DFT results

According to GGA-PBEsol, K [Im-3m] (at 3 GPa) (remark: doubtful) has a ρ(300 K) of 1.1 micro-ohm cm. As measured, K (Im-3m) at ambient pressure has a resistivity of 6.1 μΩ cm (273 K, electrical conductivity).
According to GGA-PBEsol, white tin (Sn) (+1.5% biaxial strain in the (001) plane) has a ρ(300 K) of 10.3 micro-ohm cm. Experimentally, unstrained Sn (β (white tin), I41/amd) has a resistivity of 11 μΩ cm (273 K).
At the GGA-PBEsol level, hcp Ba [P6_3/mmc] (remark: doubtful) shows a ρ(300 K) of 64.4 micro-ohm cm. Measurements on Ba (Im-3m) find a resistivity of 36 μΩ cm (293 K, electrical conductivity).
According to GGA-PBEsol, AuAg2Sn [P-6m2] (remark: doubtful) has a ρ(300 K) of 9.6 micro-ohm cm.
According to r2SCAN meta-GGA, TiMoN2 [P-6m2] (remark: doubtful) has a ρ(300 K) of 42.5 micro-ohm cm.
At the GGA-PBEsol level, Nb3W3Al2 [R32] (remark: doubtful) shows a ρ(300 K) of 107.1 micro-ohm cm.
At the GGA-PBEsol level, LaRu2Si2 [I4/mmm] shows a ρ(300 K) of 15.4 micro-ohm cm.
According to GGA-PBEsol, 211 MAX phase Ti2AlC (-1.5% biaxial strain in the (0001) plane) has a ρ(300 K) of 11.1 micro-ohm cm. Measurements on unstrained Ti2AlC (P63/mmc) find a resistivity of 36 μΩ cm (295 K).
According to r2SCAN meta-GGA, bcc Ta (+0.5% biaxial strain in the (001) plane) has a ρ(300 K) of 14.6 micro-ohm cm. As measured, unstrained Ta (Im-3m) has a resistivity of 13 μΩ cm (293 K).
At the GGA-PBEsol level, Hf2ZrNbN4 [I-4m2] shows a ρ(300 K) of 28.8 micro-ohm cm.
At the r2SCAN meta-GGA level, B2 YZn (+3% uniaxial strain along [001]) shows a ρ(300 K) of 42.8 micro-ohm cm. When unstrained YZn (β' (ordered beta-brass type), Pm-3m) is measured, the resistivity is 30 μΩ cm (single crystal, 298 K, approximate value).
According to r2SCAN meta-GGA, rock-salt TiN [Fm-3m] (at 1.5 GPa) has a ρ(300 K) of 16.4 micro-ohm cm. In the lab, TiN (rock-salt, Fm-3m) at ambient pressure shows a resistivity of 25 μΩ cm.
According to r2SCAN meta-GGA, MoP [P-6m2] has a ρ(300 K) of 11.1 micro-ohm cm.
At the GGA-PBEsol level, NbWMoNi [F-43m] (remark: doubtful) shows a ρ(300 K) of 67.7 micro-ohm cm.
At the GGA-PBEsol level, 3R-CaSi2 [R-3m] (at 2 GPa) shows a ρ(300 K) of 33.2 micro-ohm cm. In experiments on CaSi2 (3-layer polytype, R-3m) at ambient pressure, the resistivity is 33.2 μΩ cm (polycrystal, 273 K).
According to r2SCAN meta-GGA, CaCu5-type YCu5 [P6/mmm] has a ρ(300 K) of 8.9 micro-ohm cm.
At the GGA-PBEsol level, AlB2-type MgB2 (at 20 GPa) (remark: doubtful) shows a ρ(300 K) of 3.8 micro-ohm cm. As measured, MgB2 (P6/mmm) at ambient pressure has a resistivity of 14.4 μΩ cm (polycrystal, 300 K, fully dense, minor MgO, four-probe).
At the GGA-PBEsol level, Mo (remark: doubtful) shows a ρ(300 K) of 5.3 micro-ohm cm. In experiments on it, the resistivity is 5.2 μΩ cm (bcc, 273 K).
At the r2SCAN meta-GGA level, kotulskite (PdTe) shows a ρ(300 K) of 27.5 micro-ohm cm. As measured, it has a resistivity of 61.7 μΩ cm (NiAs-type hexagonal, single crystal, 300 K, four-probe resistivity).
At the GGA-PBEsol level, Nb2SnC MAX phase shows a ρ(300 K) of 14.8 micro-ohm cm. Experimentally, it has a resistivity of 57.7 μΩ cm (211 MAX phase, 300 K).
According to GGA-PBEsol, NiRu [P4/mmm] has a ρ(300 K) of 10.5 micro-ohm cm.
According to GGA-PBEsol, 1T-PdTe2 (+2.4% biaxial strain in the (0001) plane) has a ρ(300 K) of 20.0 micro-ohm cm. In the lab, unstrained PdTe2 (P-3m1) shows a resistivity of 23 μΩ cm (single crystal, 295 K, electrical transport).
According to r2SCAN meta-GGA, rock-salt ZrN [Fm-3m] has a ρ(300 K) of 14.7 micro-ohm cm. When ZrN (Fm-3m) is measured, the resistivity is 21.1 μΩ cm (cubic).
According to GGA-PBEsol, tetragonal Pt2Si (at 3 GPa) has a ρ(300 K) of 4.1 micro-ohm cm. Measurements on Pt2Si (I4/mmm) find a resistivity of 35.2 μΩ cm (film, 295 K, four-point probe).